Within MS2, skutterudite cobalt triarsenide is found to have an elastic modulus C33 of 271 GPa, an elastic modulus C44 of 90.8 GPa and an elastic modulus C66 of 90.8 GPa.
bcc vanadium metal was studied in r2SCAN+rVV10, where its elastic modulus C33 equals 286 GPa, its elastic modulus C44 equals 17.5 GPa and its elastic modulus C66 equals 17.5 GPa. In the lab, it shows a C44 of 43 GPa (single crystal, 300 K).
rutile zinc difluoride in No. 136 was studied in DFT (PBEsol), where its elastic modulus C33 equals 198 GPa, its elastic modulus C44 equals 34.5 GPa and its elastic modulus C66 equals 81.3 GPa. In the lab, it shows a C33 of 192.2 GPa, a C44 of 39.5 GPa and a C66 of 80.7 GPa.
orthorhombic Bi₂ZnB₂O₇ (bismuth zinc oxyborate) in No. 32 was studied in SCAN, where its elastic modulus C33 equals 182 GPa, its elastic modulus C44 equals 58.6 GPa and its elastic modulus C66 equals 49.1 GPa.
forsterite (dimagnesium silicate) in No. 62 was studied in r2SCAN+rVV10, where its elastic modulus C33 equals 340 GPa, its elastic modulus C44 equals 85.7 GPa and its elastic modulus C66 equals 72.1 GPa.
Within revTPSS, cubic ScF₃ (scandium trifluoride) in No. 221 is found to have an elastic modulus C33 of 245 GPa, an elastic modulus C44 of 18.0 GPa and an elastic modulus C66 of 18.0 GPa.
Within r2SCAN+D3, spinel ZnGa2O4 in Fd-3m is found to have an elastic modulus C33 of 275 GPa, an elastic modulus C44 of 119 GPa and an elastic modulus C66 of 119 GPa.
cubic Laves phase lanthanum dialuminide in No. 227 was studied in RPBE, where its elastic modulus C33 equals 132 GPa, its elastic modulus C44 equals 40.6 GPa and its elastic modulus C66 equals 40.6 GPa.
Within BEEF-vdW, V₂GeC MAX phase is found to have an elastic modulus C33 of 279 GPa, an elastic modulus C44 of 142 GPa and an elastic modulus C66 of 84.7 GPa.
Within optB88-vdW, Al in Fm-3m is found to have an elastic modulus C33 of 98.7 GPa, an elastic modulus C44 of 23.0 GPa and an elastic modulus C66 of 23.0 GPa. When it is measured, the C44 is 28.3 GPa (at room temperature, on a single crystal).
orthorhombic CuSe₃Br in No. 53 was studied in DFT (r2SCAN), where its elastic modulus C33 equals 47.8 GPa, its elastic modulus C44 equals 14.0 GPa and its elastic modulus C66 equals 6.5 GPa.
stibnite antimony(III) sulfide was studied in SCAN, where its elastic modulus C33 equals 46.4 GPa, its elastic modulus C44 equals 23.9 GPa and its elastic modulus C66 equals 2.3 GPa.
B1 calcium monoselenide was studied in r2SCAN+rVV10, where its elastic modulus C33 equals 123 GPa, its elastic modulus C44 equals 29.8 GPa and its elastic modulus C66 equals 29.8 GPa.
C11b moly disilicide was studied in HSEsol, where its elastic modulus C33 equals 576 GPa, its elastic modulus C44 equals 230 GPa and its elastic modulus C66 equals 219 GPa. In the lab, it shows a C33 of 514 GPa (C11b, single crystal, 0 K values), a C44 of 204.2 GPa and a C66 of 193.6 GPa.
Within optB88-vdW, NaCl-type strontia is found to have an elastic modulus C33 of 183 GPa, an elastic modulus C44 of 53.8 GPa and an elastic modulus C66 of 53.8 GPa. In experiments on SrO (Fm-3m), the C44 is 56 GPa.
Within optB88-vdW, CdSiP2 in I-42d is found to have an elastic modulus C33 of 100 GPa, an elastic modulus C44 of 53.0 GPa and an elastic modulus C66 of 49.5 GPa.
A15 V₃Ge was studied in DFT (LDA), where its elastic modulus C33 equals 242 GPa, its elastic modulus C44 equals 60.7 GPa and its elastic modulus C66 equals 60.7 GPa. In experiments on it, the C44 is 70 GPa (A15).
Within r2SCAN0, hexagonal close-packed magnesium metal is found to have an elastic modulus C33 of 84.0 GPa, an elastic modulus C44 of 28.6 GPa and an elastic modulus C66 of 25.5 GPa. As measured, it has a C33 of 61.7 GPa (experimental value quoted from the AIP Handbook), a C44 of 16.3 GPa (hexagonal, single crystal, 298 K, adiabatic) and a C66 of 16.8 GPa ((C11-C12)/2 from experimental constants quoted from the AIP Handbook).
Within OFR2, NbN in Fm-3m is found to have an elastic modulus C33 of 708 GPa, an elastic modulus C44 of 71.8 GPa and an elastic modulus C66 of 71.8 GPa. Experiment gives it a C44 of 117 GPa (295 K, neutron scattering).
Within DFT (PBEsol), rhombohedral Bi₂MnTe₄ (manganese bismuth telluride) in No. 166 is found to have an elastic modulus C33 of 43.1 GPa, an elastic modulus C44 of 26.2 GPa and an elastic modulus C66 of 23.5 GPa.
delta-MoN in P63mc was studied in DFT (PBEsol), where its elastic modulus C33 equals 796 GPa, its elastic modulus C44 equals 287 GPa and its elastic modulus C66 equals 188 GPa.
akimotoite (MgSiO3) in R-3 was studied in BEEF-vdW, where its elastic modulus C33 equals 337 GPa, its elastic modulus C44 equals 93.5 GPa and its elastic modulus C66 equals 144 GPa. Experimentally, MgSiO3 (R-3) has a C33 of 382 GPa (ilmenite structure, 298 K), a C44 of 104 GPa (single crystal, Brillouin spectroscopy at room conditions) and a C66 of 152 GPa (ilmenite, single crystal).
zincblende boron monoarsenide was studied in r2SCAN0, where its elastic modulus C33 equals 309 GPa, its elastic modulus C44 equals 168 GPa and its elastic modulus C66 equals 168 GPa. When BAs (F-43m) is measured, the C44 is 173 GPa (single crystal, 295 K, picosecond interferometry).
zircon-type holmium vanadate was studied in AM05, where its elastic modulus C33 equals 319 GPa, its elastic modulus C44 equals 46.8 GPa and its elastic modulus C66 equals 20.0 GPa. Experimentally, it has a C33 of 310.5 GPa, a C44 of 48.5 GPa and a C66 of 16.07 GPa.